Simulation summary

Compound, Space group, Functional, Volume per atom [Å^3/atom], observed
Tl3Sr, Pm-3m, r²SCAN, 30.2, -
BiMnO4, Cmmm, r²SCAN, 12.0, -
W4TiHf3As8, Cm, r²SCAN, 17.7, -
KRbSe5, Cm, HSE06, 31.1, -
Au2C3Se3, P-1, PET-OMAD-S (machine-learned potential), 19.1, -
CdZnTe2, P3m1, Stillinger-Weber (force field), 31.0, -
Ti2VFe, P4/mmm, PBEsol, 13.5, -
Ca2PF, Pmmn, LDA, 20.1, -
MgBa2F6, P-3m1, PBEsol, 14.0, -
LuSeO3F, P21/m, PBEsol, 15.8, -
Ga3Al3PAs5, R3, HSE06, 22.4, -
Fe4PdNi7, Cmmm, r²SCAN, 11.4, -
Cu2Nb, P6/mmm, PET-OMAD-S (machine-learned potential), 13.4, -
Zn4Au2Zr3, C2/m, PBEsol, 16.9, -
Cu12WZn2, C2/m, PET-OMat-S (machine-learned potential), 12.5, -
Heusler InPd2Dy, -, PBEsol+U, 19.0, volume 18.97 Å³/atom (diffraction)
SnTiHfSe2S4, Cm, HSE06+D3, 23.2, -
Ta6Ti3ZrSi8, P1, MACE-MPA-0 (machine-learned potential), 16.1, -
Cu2BeSiSe4, Amm2, PBEsol, 19.4, -
Ga3AlTe3Se, Cm, PET-OMAD-S+D3(BJ) (machine-learned potential), 26.7, -
ZnLaSi, Cmcm, PBEsol, 21.7, -
V5TaC4, C2/m, r²SCAN, 10.8, -
In2Se (indium(I) selenide), P21/m, HSE06, 27.1, -
LaUAs2, P4/mmm, PBEsol, 25.5, -